Computed values

Compound  Symmetry  lab value  Theory  Empirical Vickers hardness estimate [GPa]  Aggregate compressional wave velocity V_P [km s⁻¹]  Transverse elastic wave velocity in the polycrystal [km s⁻¹]  Debye temperature from elastic constants [K]
diamond-cubic germanium  -  Knoop hardness = 7.65 GPa, longitudinal speed of sound = 5400 m/s, transverse speed of sound = 3.26 km/s, Debye temperature = 375 K (single crystal, from elastic constants, measured elastic constants)  GGA-PBE  6.614  4.865  2.952  336.7
zinc-blende InSb  F-43m  microindentation hardness = 220 kgf/mm², longitudinal speed of sound = 3.59 km/s (293 K), transverse speed of sound = 1.91 km/s (293 K), Debye temperature = 202 K  r²SCAN+rVV10  3.345  3.633  1.980  201.5
diamond cubic elemental tin  -  Debye temperature = 210 K (gray, calorimetric, low-temperature limit); Sn (I41/amd): Knoop hardness = 7.2 kgf/mm², or 0.0706 GPa (polycrystal, 25 g load), longitudinal speed of sound = 3320 m/s (298 K, rolled), transverse speed of sound = 1594 m/s, or 1.594 km/s (293 K)  revTPSS  3.049  3.507  1.895  192.4
diamond cubic elemental silicon  #227  Knoop hardness = 1150 kgf/mm², or 11.28 GPa (diamond, 300 K), longitudinal speed of sound = 9101 m/s, transverse speed of sound = 5.35 km/s (298 K, isotropic average from elastic moduli), Debye temperature = 645 K (diamond, 300 K)  spline MEAM (force field)  6.939  8.242  4.442  543.6
zinc-blende indium(III) phosphide  -  microindentation hardness = 540 kgf/mm², longitudinal speed of sound = 5.13 km/s, transverse speed of sound = 3.103 km/s (zincblende, 300 K, one of two shear modes), Debye temperature = 321 K (zincblende, 300 K)  GFN1-xTB (tight binding)  3.909  4.751  2.388  266.9